1. Se$_{6}$TaZr$_{2}$ (R$\bar{3}$, #148), atomically thin sheet, 1 ML: r2SCAN+rVV10+SOC work function φ 5.08 eV
2. BaCeN$_{2}$ (P6$_{3}$/mmc, #194): HISS calculated widest band gap in the vicinity of the Fermi level 1.848 eV, calculated energy of the lowest unoccupied state relative to the highest occupied state 1.848 eV
3. ordered CdS$_{0.4}$Se$_{0.6}$ (Imm2, #44), (100) slab, t$_{film}$ = 6.3 Å: HSE06 calculated lowest direct band-gap energy E$_{dir}$ 2.490 eV
4. Ag$_{4}$PdSr (P$\bar{6}$m2, #187), Li$_{\mathrm{Pd}}$ center, 1 out of 6: PBEsol N(E) within ~0.4 eV of E$_{F}$ 0.330 states/eV per atom
5. Al$_{3}$NbRu$_{6}$Ti$_{2}$ (P$\bar{3}$m1, #164): r2SCAN N(E) within ~0.4 eV of E$_{F}$ 0.666 states/eV per atom
6. Ge$_{2}$IrTi$_{2}$ (P4/mnc, #128), (101) slab, t$_{film}$ = 9.6 Å: PET-MAD-S 1.6 (machine-learned potential) surface energy 1.41 J/m²
7. MnNaO$_{6}$Si$_{2}$ pyroxene, (001) slab, t$_{film}$ = 10.4 Å: HISS calculated E$_{gap}$ 0.56 eV
8. Al$_{3}$PtTa$_{2}$ (P6$_{3}$/mmc, #194), (10$\bar{1}$0) slab, t$_{film}$ = 4.5 Å: r2SCAN nearest-neighbor distance averaged over all atoms 2.565 Å, slab thickness d between the centres of the outermost atoms 3.216 Å, shortest interatomic distance d$_{min}$ 2.474 Å
9. Ta2Mn3Ni (P63/mmc): PBEsol average volume per atom 12.6 A^3/atom
10. orthorhombic LaInO3 (Pnma), Na substituting for In, 1 in 8: HSE06 calculated widest band gap in the vicinity of the Fermi level 4.057 eV, calculated energy of the lowest unoccupied state relative to the highest occupied state 0.190 eV, net spin magnetization integrated over the cell 2 Bohr magnetons, largest atomic spin magnetic moment 0.272 Bohr magnetons
11. InPt$_{9}$Ti$_{2}$ (P4/mmm, #123), neutral v$_{\mathrm{Ti}}$ center, 24-site supercell: r2SCAN N(E) within ~0.4 eV of E$_{F}$ 0.616 states/eV per atom
12. As$_{2}$S$_{4}$Sr (P1, #1): PBEsol calculated E$_{gap}$ 1.11 eV
13. CdZn3Se4 (Cm), B substituting for Zn (site 1 of 3), 1 in 12: LDA calculated widest band gap in the vicinity of the Fermi level 0.825 eV, calculated energy of the lowest unoccupied state relative to the highest occupied state 0.000 eV; vs observed: CdZn3Se4 (alloy, F-43m): band gap = 2.46 eV (film, 15 K, photoluminescence)
14. AuPt$_{2}$Zn$_{6}$ (C2/m, #12), (100) slab, t$_{film}$ = 8.1 Å: HSE12s calculated E$_{gap}$ 0.00 eV
15. Ti2TaZn6 (P6/mmm), (10-10) surface, 18.9 Å film: optPBE-vdW work function φ 4.82 eV
16. Cd$_{3}$S$_{2}$Te (Imm2, #44), (010) slab, t$_{film}$ = 6.4 Å: LDA E$_{vac}$ − E$_{VBM}$ 5.33 eV